DFT results

At the DFT-r2SCAN level, Ga5Al3Sb3As5 in P3m1 (remark: doubtful: the gap is so narrow that the bands may be crossed or inverted) shows a calculated lowest direct band-gap energy E_dir of 0.113 eV.

According to GFN1-xTB (tight binding), rock-salt PbTe (uniaxial strain ε = +2% along [001]) has an energy difference ΔE with respect to the unstrained lattice of 11.27 meV/atom and a longitudinal stress in uniaxial tension (+) or compression (−) of 5.728 GPa.

According to DFT-PBEsol, ScTe in Fm-3m, No. 225 has a cell volume per atom of 24.5 Å³ per atom. In the lab, ScTe (P63/mmc) shows a volume of 24.71 Å³/atom (293 K, diffraction).

At the DFT-PBE level, GaAl2PAs2 in Imm2, No. 44 (keeping the InAl2PAs2 lattice) shows an electron band mass of 0.08 m₀.

At the EAM (force field) level, Co4PtNi2Al in R-3m, No. 166 shows an elastic stiffness constant C44 of 47.16 GPa.

At the MACE-MPA-0 (machine-learned potential) level, LiLaIn6 in P4/mmm, No. 123 (+3% [110] uniaxial strain, lateral dimensions fixed) shows a lowest zone-center optical phonon frequency (negative if imaginary) of 42.27 cm^-1.

At the DFT-PBE level, BaAl2TiO6 in P4/mmm, No. 123 shows an electron band mass of 0.99 m₀.

At the GW (G₀W₀@PBE) level, marcasite-type FeP2 in Pnnm (+4.5% biaxial strain in the (001) plane, other dimensions held) shows a calculated E_gap of 0.30 eV. Experimentally, unstrained FeP2 (Pnnm) has a band gap of 0.37 eV.

According to LAK, HfNbO4 in I-4m2 has an electronic density of states near the Fermi level (within about 0.2 eV) of 0.647 states/eV per atom.

At the GW (G₀W₀@PBE) level, ordered Sc0.5In0.5N in R-3m, No. 166 (uniaxial strain ε = +1.5% along [0001]) shows a calculated lowest direct band-gap energy E_dir of 2.877 eV.

At the DFT-r2SCAN level, zinc-blende VN in F-43m, No. 216 shows an electronic density of states near the Fermi level (within about 0.2 eV) of 1.045 states/eV per atom and a mean Fermi velocity ⟨v_F⟩ of 2.492 10⁵ m/s.

According to LAK, Hf2Nb3N5 in R-3m, No. 166 has an electronic density of states near the Fermi level (within about 0.2 eV) of 0.387 states/eV per atom.

At the PET-OMat-S (machine-learned potential) level, Sn2PbSi5 in Pm, No. 6 shows a Voigt–Reuss–Hill shear modulus of 34.93 GPa and an E_VRH of 86.93 GPa.

At the DFT-PBE level, WNiAl3 in I4mm, No. 107 shows a density of 7.544 g/cc, an average nearest-neighbor distance of 2.602 Å, a unit-cell parameter a of 3.140 Å, a unit-cell parameter c of 14.44 Å and an average of the 14 shortest interatomic distances from the Ni site of 2.794 Å.

At the DFT-PBEsol level, Ni2InSn in Fm-3m shows an electronic density of states near the Fermi level (within about 0.2 eV) of 0.342 states/eV per atom and a mean Fermi velocity ⟨v_F⟩ of 7.701 10⁵ m/s.

According to MACE-MPA-0 (machine-learned potential), ZrSiGe2S8 in Immm (remark: without LO-TO splitting) has a highest Γ-point phonon frequency of 370 cm^-1.

According to GLLB-SC, moschelite (HgI) in I4/mmm, No. 139 (at 1 GPa) has a calculated lowest direct band-gap energy E_dir of 2.377 eV.

At the MACE-MPA-0 (machine-learned potential) level, ordered AgInS0.5Se1.5 in C2, No. 5 (remark: without LO-TO splitting) shows a highest Γ-point phonon frequency of 280 cm^-1.

At the Buckingham (force field) level, TiO2(B) in C2/m, No. 12 ((010) in-plane biaxial strain of +1.2%) shows an energy difference ΔE with respect to the unstrained lattice of 3.960 meV/atom and an avg. in-plane stress (+ = tension) of 4.326 GPa.

At the PET-MAD-S 1.6 (machine-learned potential) level, TaZr2Si3C6 in P3m1, No. 156 shows a Voigt–Reuss–Hill shear modulus of 72.01 GPa, an E_VRH of 190.9 GPa, an elastic stiffness constant C11 of 333.9 GPa, an elastic stiffness constant C12 of 96.25 GPa, an elastic stiffness constant C13 of 93.80 GPa and an elastic stiffness constant C33 of 410.5 GPa.

At the PET-OMAD-S (machine-learned potential) level, PbGeC2 in P-4m2, No. 115 shows a cell volume per atom of 14.8 Å³ per atom.

According to DFT-PBEsol, Li2InPb in Fm-3m, No. 225 has a unit-cell parameter a of 6.848 Å, a density of 6.949 g/cc and an average nearest-neighbor distance of 2.965 Å.

At the TPSS level, IrInP in F-43m shows a formation enthalpy of 0.09 eV atom⁻¹.

According to PW91, MgYAuCd in F-43m, No. 216 has an electronic density of states near the Fermi level (within about 0.2 eV) of 0.514 states/eV per atom and a mean Fermi velocity ⟨v_F⟩ of 6.386 10⁵ m/s.